First-principles data

Within PBEsol, HfRe2 in P63/mmc is found to have a volume of 16.8 Å³ per atom.
Within PET-OMat-S (machine-learned potential), Y4Sb2S3 in P-6m2 is found to have a volume of 27.8 Å³ per atom.
PdTeSe in P3m1 was studied in PBEsol, where its volume equals 21.4 Å³ per atom.
NaTh in Cmmm was studied in r2SCAN, where its volume equals 33.6 Å³ per atom.
LiAgF2 in Pmn21 was studied in PBE, where its volume equals 13.5 Å³ per atom.
Within r2SCAN, Be5Hf in P6/mmm is found to have a volume of 10.1 Å³ per atom.
Within rigid-ion Morse (force field), SnSiGe2O8 in Immm is found to have a volume of 9.8 Å³ per atom.
Within r2SCAN, Ta3Nb4VC2N6 in Cm is found to have a volume of 10.7 Å³ per atom.
Within LDA, Pb3Sn2Se2Te3 in C2 is found to have a volume of 29.5 Å³ per atom.
Within PBEsol, rhombohedral bismuth in R-3m is found to have a volume of 34.6 Å³ per atom. Experimentally, it has a volume of 35.38 Å³/atom (diffraction).
Within PET-OMAD-S+D3(BJ) (machine-learned potential), antimony oxysulfide in C2/m is found to have a volume of 19.7 Å³ per atom. As measured, Sb2OS2 (P-1) has a volume of 22.01 Å³/atom (diffraction).
Within GFN1-xTB (tight binding), Al5InAs2P4 in P1 is found to have a volume of 22.2 Å³ per atom.
Within PBEsol, GaAl2P3 in Imm2 is found to have a volume of 20.4 Å³ per atom.
Within SevenNet-0 (machine-learned potential), YNbO4 in P2/c is found to have a volume of 12.7 Å³ per atom. In the lab, YNbO4 (C2/c) shows a volume of 12.22 Å³/atom (diffraction).
Nb12Al2GaSn in Fm-3 was studied in r2SCAN, where its volume equals 17.6 Å³ per atom.
Within PBEsol, MgZnSiGeO6 in R3 is found to have a volume of 9.4 Å³ per atom.
Within PBEsol, InGa2ScO6 in Cm is found to have a volume of 12.1 Å³ per atom.
Within LDA, spinel zinc indate is found to have a volume of 12.5 Å³ per atom.
Within PET-OMat-S (machine-learned potential), WTiO4 in P-421m (remark: doubtful: it relaxed to a cell whose proportions differ from the given one's by over 8%) is found to have a volume of 11.6 Å³ per atom.
Si2GeC in Pm was studied in PET-MAD-S 1.6 (machine-learned potential), where its volume equals 15.2 Å³ per atom.
silver was studied in PBE+D3(BJ), where its volume equals 16.9 Å³ per atom. Experimentally, Ag (Fm-3m) has a volume of 17.05 Å³/atom (293 K, diffraction).
anti-NiAs-type niobium nitride was studied in r2SCAN+rVV10, where its volume equals 10.6 Å³ per atom. In experiments on it, the volume is 10.55 Å³/atom (diffraction).
yttrium monochloride in R-3m was studied in LDA, where its volume equals 25.5 Å³ per atom.
Rb4MoSe4 in P-43m was studied in PBE, where its volume equals 38.4 Å³ per atom.
Within PBEsol, Zr4C3N in Pm-3m is found to have a volume of 12.5 Å³ per atom.
Within PBEsol, TaTi3C4 in C2/m is found to have a volume of 10.2 Å³ per atom.
ScGaN2 in R-3m was studied in PET-OMat-S (machine-learned potential), where its volume equals 10.7 Å³ per atom.
Zn2SeTe in R3m was studied in PBE, where its volume equals 26.5 Å³ per atom.
Within PBE, SnSiGe2 in R3m is found to have a volume of 25.8 Å³ per atom.
Within PET-MAD-S 1.6 (machine-learned potential), MgTiB4 in P6/mmm is found to have a volume of 8.9 Å³ per atom.
SnW3O8 in Immm was studied in r2SCAN, where its volume equals 11.5 Å³ per atom.
magnesium oxide was studied in MACE-MPA-0 (machine-learned potential), where its volume equals 9.6 Å³ per atom. Measurements on it find a volume of 9.34 Å³/atom (300 K, diffraction).